First-principles data

NaBa₂BiSe [P6₃/mmc] by r²SCAN -> density 5.31 g/cm³, energy above competing phases 77 meV/atom, cohesive energy 3.45 eV/atom
NaPb₅ScO₁₂ [P2₁/m] by r2SCAN+rVV10 -> volume 14.4 Å³/atom
Ag₂Hg₂TiF₁₈ [P3̄] by r2SCAN+rVV10 -> bulk modulus 24 GPa
Pd₂CuAg(1 0 3) surface [P4/mmm] by r2SCAN+rVV10 -> surface energy 1.78 J/m2
Ra₂CePtO₆ [Fm3̄m] by r2SCAN+U -> volume 15.4 Å³/atom
Bi9AuNb4W4O36 [Pm] by r²SCAN -> bulk modulus 68 GPa
Sr21B6N20 [P1] by r²SCAN -> shear modulus 18 GPa, Young's modulus 49 GPa
TlGaI₄(1 0 2̄) surface [P2₁/c] by r2SCAN+rVV10 -> surface energy 0.19 J/m2
SrB₂O₄ (strontium metaborate) [Pbcn] by r2SCAN+rVV10 -> volume 12.1 Å³/atom; vs lab value: volume 12.26 Å³/atom (293 K, diffraction)
Mg₁₀(CN₂)₉BrCl [P3̄m1] by r2SCAN+rVV10 -> volume 11.7 Å³/atom
La₇PmBi₇IO₃₂ [P1] by r²SCAN -> bulk modulus 116 GPa
SnS [P21/c], no spin by r2SCAN+rVV10 -> calculated least direct gap 1.39 eV; vs lab value: SnS (α, orthorhombic): smallest direct gap 1.3 eV
cubic neodymia by HSE06 (remark: 4f levels left out) -> calculated least direct gap 5.17 eV; vs lab value: Nd2O3 (C-form, Ia-3): optical gap 4.0 eV (film, 298 K, UV absorption edge)
RbKNa₂Bi₂Si₂O₇(CO₃)₂ [P1̄] by r2SCAN+rVV10 -> mean electron mass 1.10 m_e
Th₄TiN₅ [Immm] by r²SCAN -> calculated band gap 0.00 eV
VSbO₅ [P4₁2₁2] by r2SCAN+U+rVV10 -> net moment 0.00 μB/atom
Au₄Ti₁₁N₈ [R3̄m] by PBEsol -> calculated band gap 0.00 eV
Be2Si2C3 [P42/nmc] by DD-r2SCANH -> excess of the least direct gap over the band gap by DD-r2SCANH 0.15 eV
KNi2AlO6 [Cmcm], Co on Ni's site by the study of a defect (r2SCAN, against HSE06's band edges) -> defect's formation energy in mid-gap, under the growth that favours it 0.70 eV
Ta₃B₂(0 0 1) surface [P4/mbm] by r²SCAN -> surface energy 3.84 J/m2
YAg2SnTe4 [R-3m], (01-15) surface by r²SCAN -> surface energy 0.35 J/m2
LiAgZn4Al2O8 [Pc] by the study of doping limits (r2SCAN, against HSE06's band edges) -> p-type doping limit above the valence-band top 1.36 eV
Ti₈C₂N₅(1 0 0) surface [P4₁2₁2] by r²SCAN -> surface energy 1.75 J/m2
CsRbMg₂P₂ [P4/nmm] by the study of doping limits (r2SCAN+rVV10, against HSE06's band edges) -> p-type doping limit above the valence-band top -0.35 eV, n-type doping limit below the conduction-band bottom -0.34 eV, higher doping limit -0.34 eV
Ag (metallic silver) [Pmmm], spin polarisation off by r2SCAN+rVV10 -> density 9.31 g/cm³, cohesive energy 3.06 eV/atom, states at Fermi level 0.244 per eV per atom; vs lab value: Ag (fcc, Fm-3m): cohesive energy 284.6 kJ/mol, or 2.95 eV per atom; Ag (phase not stated): density 10.5 g/cm³ (293 K, cubic)
Mg₃RuW₄O₁₆ [P2/c] by r2SCAN+U -> net moment 0.00 μB/atom
Ba₂SrBi₆Ta₆O₂₇ [Immm] by r²SCAN -> energy of formation -2.56 eV/atom
TlGeTeO₆ [P312] by r2SCAN+rVV10 -> energy of formation -1.33 eV/atom
Mn₇Ge₄ [P6₃/mmc] by r²SCAN -> bulk modulus 71 GPa
Ca2PbZrSi2O10 [P-1] by HSE06 -> calculated least direct gap 4.25 eV
CsSc12Si2Te12 [P21/m] by r2SCAN+rVV10 -> surface energy of the lowest termination of the easiest face 0.27 J/m², work function of the lowest termination of the easiest face 1.15 eV
alpha-PbO2-type silicon(IV) oxide by r²SCAN -> density 4.34 g/cm³, energy above competing phases 205 meV/atom, cohesive energy 6.24 eV/atom; vs lab value: density 4.3 g/cm³ (seifertite); SiO2 (phase not stated): cohesive energy 6.43 eV per atom (heats of formation)